Computed values

Q: What does MACE-MPA-0 (machine-learned potential) give for Co4NiCu2 (R3m)?
A: The shear modulus (VRH average) is 88.22 GPa, the aggregate Young's modulus Y (VRH) is 228.7 GPa, the elastic stiffness c11 is 343.0 GPa, the elastic stiffness c12 is 140.9 GPa, the elastic stiffness c13 is 94.13 GPa and the elastic stiffness c33 is 339.0 GPa.

Q: What does SevenNet-0 (machine-learned potential) give for RuIrCo4 (Amm2, no. 38)?
A: The shear modulus (VRH average) is 49.99 GPa, the aggregate Young's modulus Y (VRH) is 139.8 GPa, the Poisson's ratio from the Hill-averaged bulk and shear moduli is 0.399, the polycrystalline longitudinal sound velocity is 4.993 km s⁻¹, the polycrystalline transverse sound velocity is 2.051 km s⁻¹ and the Debye temperature from elastic wave velocities is 299.2 K.

Q: What does GGA-PBEsol give for Y3CuO6 (P-1)?
A: The shear modulus (VRH average) is 65.82 GPa, the aggregate Young's modulus Y (VRH) is 172.2 GPa, the Poisson's ratio from the Hill-averaged bulk and shear moduli is 0.308, the polycrystalline longitudinal sound velocity is 6.508 km s⁻¹ and the polycrystalline transverse sound velocity is 3.429 km s⁻¹.

Q: What does GGA-PBEsol give for antifluorite K2ReBr6 (remark: not the ground state)?
A: The shear modulus (VRH average) is 7.01 GPa, the aggregate Young's modulus Y (VRH) is 18.12 GPa, the elastic stiffness c11 is 21.20 GPa, the elastic stiffness c12 is 11.16 GPa, the elastic stiffness c44 is 8.77 GPa and the largest single-site spin moment (m_max) is 2.297 Bohr magnetons.

Q: What does PET-OMat-S (machine-learned potential) give for Fe3Al4 (C2/m, no. 12)?
A: The shear modulus (VRH average) is 69.60 GPa, the aggregate Young's modulus Y (VRH) is 176.4 GPa, the Poisson's ratio from the Hill-averaged bulk and shear moduli is 0.268, the polycrystalline longitudinal sound velocity is 6.723 km s⁻¹, the polycrystalline transverse sound velocity is 3.787 km s⁻¹ and the Debye temperature from elastic wave velocities is 527.2 K.

Task: estimate the Stillinger-Weber (force field) result for ordered Cd0.5Hg0.5S0.5Se0.25Te0.25 (Amm2, no. 38).
Answer: shear modulus (VRH average) 24.67 GPa, aggregate Young's modulus Y (VRH) 64.33 GPa, highest phonon frequency at q = 0 for the cell used in the calculation 350.1 cm⁻¹, energy relative to the composition-weighted average of Cd4S2SeTe and Hg4S2SeTe in their Amm2 forms -0.903 meV per atom, Poisson's ratio from the Hill-averaged bulk and shear moduli 0.304 and polycrystalline longitudinal sound velocity 3.610 km s⁻¹

Q: What does PET-MAD-S 1.6 (machine-learned potential) give for HfPt2Cu (I4/mmm, no. 139)?
A: The shear modulus (VRH average) is 68.85 GPa, the aggregate Young's modulus Y (VRH) is 183.2 GPa, the elastic stiffness c11 is 227.8 GPa, the elastic stiffness c12 is 167.4 GPa, the elastic stiffness c13 is 134.9 GPa and the elastic stiffness c33 is 294.9 GPa.

In experiments on VPd3 (I4/mmm), the shear modulus is 75.5 GPa (ultrasonic sound velocities at 10 MHz).
Q: What does MEAM (force field) give for VPd3 (P63/mmc, no. 194)?
A: The shear modulus (VRH average) is 64.05 GPa, the aggregate Young's modulus Y (VRH) is 175.2 GPa, the elastic stiffness c11 is 320.0 GPa, the elastic stiffness c12 is 188.1 GPa, the elastic stiffness c13 is 156.6 GPa and the elastic stiffness c33 is 340.9 GPa.

Q: What does EAM (force field) give for Au7Ag5 (C2/m)?
A: The shear modulus (VRH average) is 33.31 GPa, the aggregate Young's modulus Y (VRH) is 92.73 GPa, the Poisson's ratio from the Hill-averaged bulk and shear moduli is 0.392, the polycrystalline longitudinal sound velocity is 3.443 km s⁻¹, the polycrystalline transverse sound velocity is 1.450 km s⁻¹ and the Debye temperature from elastic wave velocities is 190.8 K.

Q: What does GGA-PBEsol give for Co5Ag3 (Cmmm, no. 65)?
A: The shear modulus (VRH average) is 69.58 GPa, the aggregate Young's modulus Y (VRH) is 184.6 GPa, the highest phonon frequency at q = 0 for the cell used in the calculation is 261.0 cm⁻¹, the Poisson's ratio from the Hill-averaged bulk and shear moduli is 0.327, the polycrystalline longitudinal sound velocity is 5.194 km s⁻¹ and the polycrystalline transverse sound velocity is 2.636 km s⁻¹.

Q: What does SevenNet-0 (machine-learned potential) give for Fe2Co7Si3 (Immm, no. 71)?
A: The shear modulus (VRH average) is 49.56 GPa, the aggregate Young's modulus Y (VRH) is 137.1 GPa, the highest phonon frequency at q = 0 for the cell used in the calculation is 354.8 cm⁻¹, the energy relative to the composition-weighted average of Fe3Si and Co3Si in their Fm-3m forms is -35.69 meV per atom, the Poisson's ratio from the Hill-averaged bulk and shear moduli is 0.383 and the polycrystalline longitudinal sound velocity is 5.836 km s⁻¹.

Q: What does PET-OMat-S (machine-learned potential) give for MnFeCo3PtNi2 (P2/m, no. 10)?
A: The shear modulus (VRH average) is 81.11 GPa, the aggregate Young's modulus Y (VRH) is 211.0 GPa, the highest phonon frequency at q = 0 for the cell used in the calculation is 271.1 cm⁻¹, the energy relative to the composition-weighted average of Fe2Co3PtNi2 and Mn2Co3PtNi2 in their Cmmm forms is -3.600 meV per atom, the Poisson's ratio from the Hill-averaged bulk and shear moduli is 0.301 and the polycrystalline longitudinal sound velocity is 5.199 km s⁻¹.

Task: estimate the PET-OMat-S (machine-learned potential) result for LaCoNiGa5 (Imm2, no. 44).
Answer: shear modulus (VRH average) 41.62 GPa, aggregate Young's modulus Y (VRH) 107.5 GPa, highest phonon frequency at q = 0 for the cell used in the calculation 317.7 cm⁻¹, energy relative to the composition-weighted average of LaCo2Ga5 and LaNi2Ga5 in their Immm forms -3.477 meV per atom, Poisson's ratio from the Hill-averaged bulk and shear moduli 0.292 and polycrystalline longitudinal sound velocity 4.413 km s⁻¹

Q: What does PET-OMAD-S (machine-learned potential) give for InGa3PSb3 (P1)?
A: The shear modulus (VRH average) is 24.54 GPa, the aggregate Young's modulus Y (VRH) is 63.37 GPa, the Poisson's ratio from the Hill-averaged bulk and shear moduli is 0.291, the calculated Vickers hardness (empirical relation) is 3.705 GPa, the polycrystalline longitudinal sound velocity is 3.924 km s⁻¹ and the polycrystalline transverse sound velocity is 2.129 km s⁻¹.

Q: What does PET-OMAD-S (machine-learned potential) give for CaLaPd4Ga2 (P-6m2, no. 187)?
A: The shear modulus (VRH average) is 25.62 GPa, the aggregate Young's modulus Y (VRH) is 68.96 GPa, the elastic stiffness c11 is 134.3 GPa, the elastic stiffness c12 is 74.77 GPa, the elastic stiffness c13 is 48.09 GPa and the elastic stiffness c33 is 87.84 GPa.

Q: What does PET-OMAD-S (machine-learned potential) give for Mg4PdAu2 (R-3m, no. 166)?
A: The shear modulus (VRH average) is 31.70 GPa, the aggregate Young's modulus Y (VRH) is 83.02 GPa, the elastic stiffness c11 is 119.6 GPa, the elastic stiffness c12 is 59.46 GPa, the elastic stiffness c13 is 46.68 GPa and the elastic stiffness c33 is 110.8 GPa.

Q: What does PET-OMat-S (machine-learned potential) give for Fe3RuGa2 (P1, no. 1)?
A: The shear modulus (VRH average) is 47.62 GPa, the aggregate Young's modulus Y (VRH) is 127.2 GPa, the highest phonon frequency at q = 0 for the cell used in the calculation is 273.8 cm⁻¹, the energy relative to the composition-weighted average of Fe2Ga and Ru2Ga in their Cmcm forms is 25.64 meV per atom, the Poisson's ratio from the Hill-averaged bulk and shear moduli is 0.336 and the polycrystalline longitudinal sound velocity is 4.710 km s⁻¹.

Q: What does PET-OMat-S (machine-learned potential) give for CuAg4Au3Al (Cm)?
A: The shear modulus (VRH average) is 21.68 GPa, the aggregate Young's modulus Y (VRH) is 60.88 GPa, the highest phonon frequency at q = 0 for the cell used in the calculation is 233.6 cm⁻¹, the energy relative to the composition-weighted average of Ag4Au4Al and Cu4Ag4Al in their Cm forms is -18.62 meV per atom, the Poisson's ratio from the Hill-averaged bulk and shear moduli is 0.404 and the polycrystalline longitudinal sound velocity is 3.331 km s⁻¹.

Task: estimate the PET-OMat-S (machine-learned potential) result for NiMoB (P4/nbm).
Answer: shear modulus (VRH average) 103.7 GPa, aggregate Young's modulus Y (VRH) 274.1 GPa, elastic stiffness c11 400.7 GPa, elastic stiffness c12 188.4 GPa, elastic stiffness c13 193.4 GPa and elastic stiffness c33 351.1 GPa

Task: estimate the PET-OMat-S (machine-learned potential) result for Ta2TiNb3W8Cr2 (Pm, no. 6).
Answer: shear modulus (VRH average) 74.58 GPa, aggregate Young's modulus Y (VRH) 202.2 GPa, highest phonon frequency at q = 0 for the cell used in the calculation 273.1 cm⁻¹, energy relative to the composition-weighted average of TaNb2W4Cr and TaTi2W4Cr in their R-3m forms -3.799 meV per atom, Poisson's ratio from the Hill-averaged bulk and shear moduli 0.356 and polycrystalline longitudinal sound velocity 4.800 km s⁻¹

Q: What does PET-OMat-S (machine-learned potential) give for Zr6MnSnPb (P-6)?
A: The shear modulus (VRH average) is 48.01 GPa, the aggregate Young's modulus Y (VRH) is 123.8 GPa, the highest phonon frequency at q = 0 for the cell used in the calculation is 213.0 cm⁻¹, the energy relative to the composition-weighted average of Zr6MnSn2 and Zr6MnPb2 in their P-62m forms is 0.477 meV per atom, the Poisson's ratio from the Hill-averaged bulk and shear moduli is 0.290 and the polycrystalline longitudinal sound velocity is 4.550 km s⁻¹.

Q: What does PET-MAD-S 1.6 (machine-learned potential) give for La3Al3Ga (Imm2, no. 44) (remark: doubtful: it relaxed to a cell whose proportions differ from the given one's by over 8%)?
A: The shear modulus (VRH average) is 21.94 GPa, the aggregate Young's modulus Y (VRH) is 57.06 GPa, the highest phonon frequency at q = 0 for the cell used in the calculation is 312.3 cm⁻¹, the energy relative to the composition-weighted average of La3Ga4 and La3Al4 in their Immm forms is -0.291 meV per atom, the Poisson's ratio from the Hill-averaged bulk and shear moduli is 0.300 and the polycrystalline longitudinal sound velocity is 3.912 km s⁻¹.

Task: estimate the PET-OMAD-S (machine-learned potential) result for TiRhAs (F-43m, no. 216).
Answer: shear modulus (VRH average) 56.07 GPa, aggregate Young's modulus Y (VRH) 151.9 GPa, elastic stiffness c11 225.7 GPa, elastic stiffness c12 149.0 GPa, elastic stiffness c44 72.34 GPa and Poisson's ratio from the Hill-averaged bulk and shear moduli 0.355

Experimentally, YVO4 (I41/amd) has a Young's modulus of 133 GPa, a C11 of 244.5 GPa (zircon, 300 K, ultrasonic), a C12 of 48.9 GPa, a C13 of 81.2 GPa and a C33 of 313.7 GPa (zircon, 300 K, ultrasonic).
Task: estimate the HSE result for zircon-type YVO4.
Answer: shear modulus (VRH average) 53.60 GPa, aggregate Young's modulus Y (VRH) 142.3 GPa, elastic stiffness c11 245.2 GPa, elastic stiffness c12 47.57 GPa, elastic stiffness c13 87.90 GPa and elastic stiffness c33 323.2 GPa

Q: What does HSE give for Rb2MnF5 (P4/mmm, no. 123) (remark: not the ground state)?
A: The shear modulus (VRH average) is 11.23 GPa, the aggregate Young's modulus Y (VRH) is 28.84 GPa, the elastic stiffness c11 is 37.90 GPa, the elastic stiffness c12 is 4.77 GPa, the elastic stiffness c13 is 12.61 GPa and the elastic stiffness c33 is 81.33 GPa.

Q: What does GGA-PBEsol give for TiCoPtAl (I-4m2, no. 119)?
A: The shear modulus (VRH average) is 79.18 GPa, the aggregate Young's modulus Y (VRH) is 210.6 GPa, the elastic stiffness c11 is 257.3 GPa, the elastic stiffness c12 is 181.9 GPa, the elastic stiffness c13 is 169.1 GPa and the elastic stiffness c33 is 303.9 GPa.

Q: What does PET-MAD-S 1.6 (machine-learned potential) give for NbMo4WCN5 (Pm, no. 6)?
A: The shear modulus (VRH average) is 128.3 GPa, the aggregate Young's modulus Y (VRH) is 330.9 GPa, the highest phonon frequency at q = 0 for the cell used in the calculation is 565.4 cm⁻¹, the energy relative to the composition-weighted average of NbW5CN5 and NbMo5CN5 in their Pm forms is -8.759 meV per atom, the Poisson's ratio from the Hill-averaged bulk and shear moduli is 0.289 and the polycrystalline longitudinal sound velocity is 6.590 km s⁻¹.

Task: estimate the GGA-PBEsol result for Ba2Sr2P2O (I4/mmm, no. 139).
Answer: shear modulus (VRH average) 30.64 GPa, aggregate Young's modulus Y (VRH) 76.62 GPa, elastic stiffness c11 110.0 GPa, elastic stiffness c12 24.04 GPa, elastic stiffness c13 24.39 GPa and elastic stiffness c33 95.27 GPa

Task: estimate the SevenNet-l3i5 (machine-learned potential) result for ZrNb4TaGe4 (P4/m, no. 83).
Answer: shear modulus (VRH average) 66.55 GPa, aggregate Young's modulus Y (VRH) 174.7 GPa, elastic stiffness c11 229.1 GPa, elastic stiffness c12 109.7 GPa, elastic stiffness c13 125.2 GPa and elastic stiffness c33 222.8 GPa

Task: estimate the EAM (force field) result for PtAg5 (P-62m).
Answer: shear modulus (VRH average) 38.57 GPa, aggregate Young's modulus Y (VRH) 104.6 GPa, elastic stiffness c11 182.4 GPa, elastic stiffness c12 104.2 GPa, elastic stiffness c13 77.13 GPa and elastic stiffness c33 210.0 GPa

Q: What does PET-OMAD-S (machine-learned potential) give for Ti2WCu (P4/mmm, no. 123)?
A: The shear modulus (VRH average) is 44.69 GPa, the aggregate Young's modulus Y (VRH) is 121.9 GPa, the elastic stiffness c11 is 199.3 GPa, the elastic stiffness c12 is 154.5 GPa, the elastic stiffness c13 is 108.1 GPa and the elastic stiffness c33 is 204.9 GPa.

Task: estimate the SevenNet-l3i5 (machine-learned potential) result for Ni2AlGe3 (C2221, no. 20).
Answer: shear modulus (VRH average) 33.44 GPa, aggregate Young's modulus Y (VRH) 91.83 GPa, Poisson's ratio from the Hill-averaged bulk and shear moduli 0.373, polycrystalline longitudinal sound velocity 4.948 km s⁻¹, polycrystalline transverse sound velocity 2.226 km s⁻¹ and Debye temperature from elastic wave velocities 304.0 K